r2SCAN+U run on serrabrancaite (MnPO4·H2O) finished: root mean square displacement (RMSD) of Mn along the crystallographic a axis at 298 K = 0.071 Å, rms displacement of Mn along the b axis at 298 K = 0.072 Å, root mean square atomic displacement (Mn, ∥ c, 298 K) = 0.070 Å, root mean square displacement (RMSD) of H along the crystallographic a axis at 298 K = 0.158 Å, rms displacement of H along the b axis at 298 K = 0.158 Å, root mean square atomic displacement (H, ∥ c, 298 K) = 0.158 Å
DFT (r2SCAN) run on hexagonal YAu2Zn3 (#191), 197Au Mössbauer spectrum finished: Au Mössbauer ΔE_Q = -1.08 mm/s, principal EFG component V_zz at the Au site = -10.2 ×10²¹ V/m², EFG asymmetry parameter η at the Au site = 0.00
DFT (r2SCAN) run on Pd3Au2In2 (R-3m) finished: principal EFG component V_zz at the Au site = -10.5 ×10²¹ V/m², EFG asymmetry parameter η at the Au site = 0.00, Au NQCC (absolute value) = 139 MHz, highest ν_NQR(Au) = 69.4 MHz
hybrid DFT (HSE06) run on B1 PbS, point defect Pb_S finished: E_ZPL (hole capture, initial charge -1) = 0.46 eV, lattice relaxation energy for hole capture by the -1 charge state = 0.31 eV, avg. phonon energy (h⁺ capture at q = -1) = 17 meV, S (Huang–Rhys, lower bound) for h⁺ capture at q = -1 = 18.2, classical hole capture barrier from the configuration coordinate diagram (initial charge -1) = 0.02 eV
r2SCAN with HSE06 band edges run on tetragonal Sr3GeO5 (#130), point defect Sr_i, optimal growth conditions for forming the defect (remark: further charges may be stable) finished: formation energy E_f of the defect with charge +2 for a Fermi level at the top of the valence band = -0.76 eV
DFT (r2SCAN) run on ScSi on AlGaSb2(001) finished: areal energy density of the interface = 0.17 J/m^2
DFT (r2SCAN) run on trigonal CsPbTa6Cl18 (#163) finished: magnetic moment per atom = 0.00 μB/atom
DFT (r2SCAN) run on tetragonal MoPd5Au2 (#139), 197Au Mössbauer spectrum finished: Au Mössbauer ΔE_Q = 0.21 mm/s, principal EFG component V_zz at the Au site = 1.96 ×10²¹ V/m², EFG asymmetry parameter η at the Au site = 0.16
r2SCAN+SOC run on tetragonal Sr2MnZn2As2O2 (#139) finished: local orbital moment on Mn for spin quantisation along the c axis = -0.001 μB, orbital moment per Mn atom (M ∥ a) = 0.002 μB
hybrid DFT (HSE06) run on amorphous SnO2, Mn on Sn's site, mean over sites (remark: this method missed its lab check; a learned potential made the glass) finished: vertical trap level above the valence band edge for q = -1 → 0 = 0.71 eV, vertical transition level (-1 → 0), depth below the conduction band minimum = 1.62 eV, vertical trap level above the valence band edge for q = -2 → -1 = 1.79 eV, vertical transition level (-2 → -1), depth below the conduction band minimum = 0.50 eV
HSE06+SOC run on tetragonal CaAg2O4 (#88), holes finished: Seebeck coefficient (1e+18 cm⁻³ doping, 600 K) = 841 μV/K, Seebeck coefficient (1e+19 cm⁻³ doping, 600 K) = 642 μV/K, Seebeck coefficient (1e+20 cm⁻³ doping, 600 K) = 444 μV/K, Seebeck coefficient (1e+21 cm⁻³ doping, 600 K) = 247 μV/K
r2SCAN+rVV10 shifted to the HSE06 gap run on tetragonal BaSbTe2F (#129) finished: n(589 nm) = 1.77
DFT (r2SCAN) run on rhombohedral Sc4Ir2Ga (#166), 193Ir Mössbauer spectrum finished: Ir Mössbauer ΔE_Q = 0.49 mm/s, principal EFG component V_zz at the Ir site = 3.15 ×10²¹ V/m², EFG asymmetry parameter η at the Ir site = 0.00
DFT (r2SCAN) run on Sc3IrPd2Sn3 (P-62m) finished: principal EFG component V_zz at the Ir site = 26.5 ×10²¹ V/m², EFG asymmetry parameter η at the Ir site = 0.00
hybrid DFT (HSE06) run on a-Al0.5N0.5, point defect Se_Al (remark: this method failed its lab check in oxides; a learned potential made the glass; the carrier often lies away from the defect) finished: σ[ε(+3/+1)] over sites, level referenced to the VBM = 0.15 eV
DFT (r2SCAN) run on orthorhombic Hf2Co2Ga (#71) finished: magnon stiffness constant D = 629 meV Å², exchange stiffness parameter = 5.0 pJ/m
r2SCAN+SOC run on CoNiZn2 (I4/mmm) finished: magnetocrystalline anisotropy constant = -0.56 MJ/m³, magnetocrystalline energy = -0.17 meV per magnetic atom
DFT (r2SCAN) run on tetragonal CaNiN (#131) finished: volume per atom = 14.6 A^3/atom [experimental value: volume 14.98 Å³/atom (diffraction)]
DFT (r2SCAN) run on rhombohedral ZnAuF6 (#148), 197Au Mössbauer spectrum finished: Au Mössbauer ΔE_Q = -2.43 mm/s, principal EFG component V_zz at the Au site = -22.9 ×10²¹ V/m², EFG asymmetry parameter η at the Au site = 0.04
r2SCAN+rVV10 run on AuSiF6 (P-1), at 300 K finished: phononic part of the thermal conductivity = 3.6 W/m·K, lattice thermal conductivity κ_pure of isotopically pure material = 3.6 W/m·K, lattice thermal conductivity at a crystallite size of 100 nm = 2.8 W/m·K, lattice contribution to the thermal diffusivity = 1.3 mm²/s, heat-capacity-weighted anharmonic phonon linewidth as a percentage of frequency = 2.8
DFT (r2SCAN) run on tetragonal HfPtCu (#107) finished: principal EFG component V_zz at the Hf site = -0.85 ×10²¹ V/m², Hf NQCC (absolute value) = 68.9 MHz, highest ν_NQR(Hf) = 14.8 MHz, principal EFG component V_zz at the Pt site = -19.6 ×10²¹ V/m², EFG asymmetry parameter η at the Pt site = 0.00
r2SCAN+rVV10 with HSE06 band edges run on rhombohedral HfS2 (#166), point defect Gd_Hf, optimal growth conditions for forming the defect finished: midgap formation energy = 1.24 eV
DFT (r2SCAN) run on BaRh2 (Fd-3m) finished: magnon stiffness constant D = 1040 meV Å², exchange stiffness parameter = 3.6 pJ/m
r2SCAN+rVV10 with HSE06 band edges run on tetragonal WOF4 (#79), substitutional vanadium impurity at the W site, optimal growth conditions for forming the defect finished: midgap formation energy = 1.94 eV
r2SCAN+SOC run on olivine FePO4 (#62) finished: magnetocrystalline anisotropy constant = 0.037 MJ/m³, magnetocrystalline energy = 0.016 meV per magnetic atom
r2SCAN with HSE06 band edges run on Li4TaNb3O12 (R3), F on O's site, site 9b at 0.01 0.38 0.47 (remark: further charges may be stable) finished: transition level ε(+1/0) measured down from the CBM = 0.66 eV
r2SCAN with HSE06 band edges run on rhombohedral Y2(CN2)3 (#167), point defect Hf_Y finished: transition level ε(−1/−3) measured down from the CBM = 0.20 eV
hybrid DFT (HSE06) run on triclinic PtSi3As2 (#1), point defect O_As, site 1a: 0.94 0.56 0.59 finished: transition level ε(+1/0) measured from the VBM = 0.29 eV, transition level ε(+1/0) measured down from the CBM = 0.47 eV, transition level ε(0/−1) measured from the VBM = 0.69 eV, transition level ε(0/−1) measured down from the CBM = 0.07 eV
r2SCAN+rVV10 run on orthorhombic AuInZrTe3 (#63) finished: principal EFG component V_zz at the Au site = 3.31 ×10²¹ V/m², EFG asymmetry parameter η at the Au site = 0.44, Au NQCC (absolute value) = 43.8 MHz, highest ν_NQR(Au) = 22.6 MHz
r2SCAN+SOC run on hexagonal Y2MnGa3 (#194) finished: magnetocrystalline anisotropy constant = 0.14 MJ/m³, magnetocrystalline energy = 0.10 meV per magnetic atom, anisotropy field = 1.0 T, magnetic hardness parameter √(K/(μ₀M_s²)) = 1.20, upper bound on (BH)_max = 24 kJ/m³
r2SCAN+U run on MgNi2O4 (C2/m) finished: calculated E_g = 0.17 eV
r2SCAN+SOC run on tetragonal TiAu2 (#139) finished: magnetocrystalline anisotropy constant = 0.93 MJ/m³, magnetocrystalline energy = 0.29 meV per magnetic atom